compound, symmetry, theory, result, measured
rock-salt zirconium(III) nitride, -, GGA-PBEsol, elastic constant C44 124.8 GPa; Poisson's ratio (Hill average) 0.249; longitudinal speed of sound in a polycrystal 8.118 km/s; transverse speed of sound in a polycrystal 4.693 km/s; elastic Debye temperature 681.0 K, "C44 = 138 GPa (rock salt), Poisson's ratio = 0.22 (sound velocity), Debye temperature = 515 K (B1, calorimetric, computed per mole of metal atoms only, low-temperature specific heat)"
tetragonal Cd5OSe4, I4/mmm, MACE-MPA-0 (machine-learned potential), elastic constant C44 22.77 GPa, -